Calculated properties

Calculations on an atomically thin sheet of tin platinum selenide SnPtSe4 with PBE0@PBE yield a calculated bandgap energy of 2.20 eV.

With DFT (LDA), we obtain for wurtzite cadmium telluride (-0.5% [1-100] uniaxial strain) a volume per atom of 33.5 A^3/atom. Experiment gives unstrained CdTe (F-43m) a volume of 34.01 Å³/atom (diffraction).

Calculations on the tin molybdenum selenide SnMoSe4 (P2/m, no. 10) (lattice fixed to that of SnMoS4) with rev-vdW-DF2 yield an electronic DOS in a window of about ±0.2 eV centered on the Fermi energy of 0.544 states/eV per atom.

With PET-MAD-S 1.6 (machine-learned potential), we obtain for Al2GaNAs2 (P3m1, no. 156) a softest optical mode frequency at q = 0 (negative if unstable) of 63.65 cm-1.

With PET-OMat-S (machine-learned potential), we obtain for the magnesium cobalt antimonide Mg5Co9Sb7 (P-6, no. 174) a volume per atom of 17.1 A^3/atom.

Calculations on ordered Ga1.5Al0.5O3 (Cm, no. 8) with DFT (PBEsol) yield a calculated bandgap energy of 2.35 eV. As measured, Ga1.5Al0.5O3 (alloy, monoclinic beta, C2/m) has a band gap of 5.15 eV (film, XPS energy loss onset).

Calculations on Ba2YGaS5 (Cmc21) with hybrid DFT (HSE06) yield a calculated direct band gap of 2.687 eV.

With DFT (PBEsol), we obtain for zirconium silicon telluride (P4/nmm, no. 129) (remark: doubtful) an electronic DOS in a window of about ±0.2 eV centered on the Fermi energy of 0.091 states/eV per atom.

With WC, we obtain for a sheet of NiO (-2.4% uniaxial strain in its plane, at right angles to a shortest lattice vector) a net magnetic moment μ of 0.48 μB per atom.

Calculations on ordered SnSe0.75S1.25 (Cm, no. 8) (+0.75% isotropic strain within the (001) plane) with PBE+D3(BJ) yield a lattice constant a of 13.01 Å, a length of lattice vector b of 7.522 Å, a unit-cell parameter c of 5.854 Å, a calculated density of 5.054 g/cm³, a mean nearest-neighbour (NN) spacing of 2.631 Å and a d_min(Sn–first shell) of 2.602 Å.

With DFT (PBEsol), we obtain for VTiCN (R3m, no. 160) a volume per atom of 9.1 A^3/atom.

With PBE+D3, we obtain for Ag2In intermetallic (Pmm2, no. 25) (+1.2% isotropic strain within the (100) plane) a volume per atom of 19.6 A^3/atom.

Calculations on calcium fluoride (Fm-3m, no. 225) with PET-OMat-S (machine-learned potential) yield a volume per atom of 14.0 A^3/atom. In experiments on CaF2 (Fm-3m), the volume is 13.59 Å³/atom (diffraction).

Calculations on aluminum monoxycarbide (P-4m2, no. 115) with DFT (r2SCAN) (remark: doubtful: it includes the strain energy of another functional's geometry) yield a relative energy vs. R3m ordering of -183.4 meV/atom.

Calculations on the platinum palladium ruthenium silicide PtPd2RuSi4 (Pm, no. 6) with DFT (PBE) yield an average Ru-site bond length (10 nearest neighbors) of 2.648 Å.

Calculations on YNi2F8 (I-42m) with DFT (r2SCAN) yield a largest atomic spin magnetic moment of 2.010 μ_B.

Calculations on the magnesium zinc oxide MgZn5O6 (R3, no. 146) with DFT (PBE) yield a calculated direct band gap of 1.160 eV.

Calculations on a sheet of YI3 with DFT (PBE) yield a VBM depth below vacuum of 6.62 eV.

Calculations on SbFeO3 (P4mm, no. 99) with rev-vdW-DF2 yield a lattice constant a of 3.653 Å, a unit-cell parameter c of 4.782 Å, a calculated density of 5.869 g/cm³ and a mean nearest-neighbour (NN) spacing of 1.967 Å.

Calculations on an atomically thin sheet of tin phosphide SnP5 with DFT (PBEsol) yield a mean nearest-neighbour (NN) spacing of 2.326 Å, a vertical distance between the top and bottom atoms of 9.525 Å, a lattice constant a of 3.132 Å, a length of lattice vector b of 9.261 Å and an average distance from the P site to its first coordination shell of 2.537 Å.

Calculations on IrSn2 intermetallic (Fm-3m, no. 225) (at 2 GPa) with DFT (PBEsol) yield a calculated bandgap energy of 0.00 eV. When IrSn2 (Fm-3m) at ambient pressure is measured, the band gap is 0 eV (a metal, no gap).

With DFT (r2SCAN), we obtain for the tungsten vanadium nitride W4VN5 (I4/m, no. 87) (at 3 GPa) an electronic DOS in a window of about ±0.2 eV centered on the Fermi energy of 0.397 states/eV per atom, a degree of spin polarisation around EF of 53.96 % and a largest atomic spin magnetic moment of 2.081 μ_B.

Calculations on the cobalt bismuth titanium oxide CoBi2TiO6 (C2/c, no. 15) with PBE+U yield a largest atomic spin magnetic moment of 2.710 μ_B.

Calculations on ThCr2Si2-type Pd2LaAs2 (-2% isotropic strain within the (001) plane) with DFT (PBE) yield a volume per atom of 19.8 A^3/atom.